{"compound": "MgFeIr₂", "space_group": "Fm3̄m, cubic", "method": "r²SCAN", "maximum atomic magnetic moment μ_max [Bohr magnetons]": 3.42, "saturation magnetization [T]": 0.88, "Fermi-level spin polarization magnitude [%]": 52, "lowest energy among non-FM spin configurations, referenced to FM [meV per magnetic atom]": 33}
{"compound": "FeCo₃Ga₂", "space_group": "P4/mmm, tetragonal", "method": "r²SCAN", "maximum atomic magnetic moment μ_max [Bohr magnetons]": 3.07, "saturation magnetization [T]": 0.87, "Fermi-level spin polarization magnitude [%]": 14, "lowest energy among non-FM spin configurations, referenced to FM [meV per magnetic atom]": 18}
{"compound": "CaCuO₂", "space_group": "P4/mmm, tetragonal", "method": "HSE06", "maximum atomic magnetic moment μ_max [Bohr magnetons]": 0.65, "saturation magnetization [T]": 0.00, "lab value": "ordered moment 0.51 μB (for Cu)"}
{"compound": "YNi₃", "space_group": "P4̄m2, tetragonal", "method": "r²SCAN", "maximum atomic magnetic moment μ_max [Bohr magnetons]": 0.61, "saturation magnetization [T]": 0.13, "Fermi-level spin polarization magnitude [%]": 43, "lowest energy among non-FM spin configurations, referenced to FM [meV per magnetic atom]": 49, "lab value": "YNi3 (R-3m): ordered moment 0.057 μB (for Ni, neutron diffraction), saturation moment per atom 0.04 μB"}
{"compound": "LiMnN", "space_group": "P4/mmm, tetragonal", "method": "r²SCAN", "maximum atomic magnetic moment μ_max [Bohr magnetons]": 2.89, "saturation magnetization [T]": 0.00, "Fermi-level spin polarization magnitude [%]": 0.00, "lowest energy among non-FM spin configurations, referenced to FM [meV per magnetic atom]": -239}
{"compound": "CrMoO₄", "space_group": "I4₁md, tetragonal", "method": "r2SCAN+U", "maximum atomic magnetic moment μ_max [Bohr magnetons]": 2.42, "saturation magnetization [T]": 0.73, "lowest energy among non-FM spin configurations, referenced to FM [meV per magnetic atom]": 18.2}
{"compound": "cubic strontium molybdenum trioxide", "space_group": "Pm3̄m, cubic", "method": "r²SCAN", "maximum atomic magnetic moment μ_max [Bohr magnetons]": 0.78, "saturation magnetization [T]": 0.00, "Fermi-level spin polarization magnitude [%]": 0.00, "lowest energy among non-FM spin configurations, referenced to FM [meV per magnetic atom]": -95.6}
{"compound": "copper(II) metasilicate", "space_group": "P4/mbm, tetragonal", "method": "r2SCAN+U+rVV10", "maximum atomic magnetic moment μ_max [Bohr magnetons]": 0.72, "saturation magnetization [T]": 0.00, "lowest energy among non-FM spin configurations, referenced to FM [meV per magnetic atom]": -4}
{"compound": "Ir₂FeAl", "space_group": "Fm3̄m, cubic", "method": "r²SCAN", "maximum atomic magnetic moment μ_max [Bohr magnetons]": 3.42, "saturation magnetization [T]": 0.98, "Fermi-level spin polarization magnitude [%]": 72, "lowest energy among non-FM spin configurations, referenced to FM [meV per magnetic atom]": 91}
{"compound": "Gd₁₆VSi₇O₄₀", "space_group": "P1, triclinic", "method": "r²SCAN", "remark": "the magnetic order is undecided", "maximum atomic magnetic moment μ_max [Bohr magnetons]": 6.87, "saturation magnetization [T]": 0.01, "lowest energy among non-FM spin configurations, referenced to FM [meV per magnetic atom]": -2}
{"compound": "MnCo", "space_group": "Pm3̄m, cubic", "method": "r²SCAN", "maximum atomic magnetic moment μ_max [Bohr magnetons]": 3.02, "saturation magnetization [T]": 2.05, "Fermi-level spin polarization magnitude [%]": 85, "lowest energy among non-FM spin configurations, referenced to FM [meV per magnetic atom]": 48}
{"compound": "trinickel diborate", "space_group": "Pnnm, orthorhombic", "method": "r2SCAN+U", "maximum atomic magnetic moment μ_max [Bohr magnetons]": 1.71, "saturation magnetization [T]": 0.00, "lowest energy among non-FM spin configurations, referenced to FM [meV per magnetic atom]": -5}
{"compound": "Ni₂Th₇O₁₂", "space_group": "Cmmm, orthorhombic", "method": "r²SCAN", "remark": "the magnetic order is undecided", "maximum atomic magnetic moment μ_max [Bohr magnetons]": 0.14, "saturation magnetization [T]": 0.00, "Fermi-level spin polarization magnitude [%]": 0.00, "lowest energy among non-FM spin configurations, referenced to FM [meV per magnetic atom]": -1}
{"compound": "Co8Mn7CrS16", "space_group": "P2", "method": "r²SCAN", "maximum atomic magnetic moment μ_max [Bohr magnetons]": 4.06, "saturation magnetization [T]": 0.28, "lowest energy among non-FM spin configurations, referenced to FM [meV per magnetic atom]": -232}
{"compound": "YWPd6", "space_group": "P4/mmm", "method": "r²SCAN", "maximum atomic magnetic moment μ_max [Bohr magnetons]": 0.82, "saturation magnetization [T]": 0.11, "Fermi-level spin polarization magnitude [%]": 82, "lowest energy among non-FM spin configurations, referenced to FM [meV per magnetic atom]": 8}
{"compound": "Mn₂Si", "space_group": "P4/nmm, tetragonal", "method": "r²SCAN", "maximum atomic magnetic moment μ_max [Bohr magnetons]": 3.50, "saturation magnetization [T]": 0.00, "Fermi-level spin polarization magnitude [%]": 0.00, "lowest energy among non-FM spin configurations, referenced to FM [meV per magnetic atom]": -241}